First-principles data

IrGe (space group F-43m)
functional: vdW-DF2
mean atomic volume: 23.0 A^3/atom
experiment: IrGe (Pnma): volume = 15.37 Å³/atom (diffraction)

trigonal RbAlSe<sub>2</sub>O<sub>8</sub> (space group P-3m1, no. 164), P = 8 GPa
functional: HSE
onset of the high-absorption region (α ≥ 10/μm): 6.749 eV
R at 589 nm: 6.303 %
index of refraction n for 589 nm light: 1.671
imaginary part of the refractive index at 589 nm: 0.000
index of refraction n for 193 nm light: 1.967
imaginary part of the refractive index at 193 nm: 0.027

tetragonal FeMn<sub>5</sub> (space group P4/mmm, no. 123)
functional: GGA-PBEsol
remark: doubtful
min. optical phonon freq. at Γ (imag. as negative): 131.3 cm⁻¹

L12 Fe3Ga (space group Pm-3m), -1.5% uniaxial strain along [111]
functional: PET-OMat-S (machine-learned potential)
mean atomic volume: 12.1 A^3/atom
experiment: unstrained Fe3Ga (Pm-3m): volume = 12.67 Å³/atom (diffraction)